First-principles data

formula & symmetry & theory & remark & atomic volume [Å³/atom] & measured \\
\hline
Ta2Nb2Ru & No. 139 & PET-MAD-S 1.6 (machine-learned potential) & - & 17.1 & - \\
Ca2Ir2RuAu & No. 12 & HSE06 & - & 18.3 & - \\
ScMnGe & No. 129 & r2SCAN & doubtful & 17.9 & - \\
Sc4FeCo3 & No. 69 & PBEsol & doubtful: it relaxed to a cell whose proportions differ from the given one's by over 8% & 14.5 & - \\
LaBiO3 & No. 148 & HSE06 & - & 17.5 & - \\
MgNiH3 & Pm-3m & r2SCAN & - & 7.2 & - \\
ordered Ge0.5Si0.5O2 & No. 47 & r2SCAN & - & 8.6 & - \\
ScBiO4 & Cmmm & HSE06 & - & 12.7 & - \\
La4PdPSeS & No. 10 & PET-OMAD-S (machine-learned potential) & - & 26.5 & - \\
yttrium monoaluminate & No. 62 & r2SCAN & - & 10.2 & YAlO3 (P63/mmc): volume = 12.34 Å³/atom (diffraction) \\
SrSn4 & No. 63 & PET-MAD-S 1.6 (machine-learned potential) & - & 29.0 & volume = 28.32 Å³/atom (293 K, diffraction) \\
NaGaAs & No. 12 & r2SCAN & - & 23.2 & - \\
ordered BiSbS1.5Te1.5 & No. 6 & PET-OMAD-S+D3(BJ) (machine-learned potential) & - & 27.1 & - \\
In3Al2N3P2 & No. 8 & r²SCAN+rVV10 & - & 16.6 & - \\
KHSe3 & No. 2 & r2SCAN & - & 28.7 & - \\
ordered CuTe0.5Se1.5 & No. 9 & PBEsol & - & 22.2 & - \\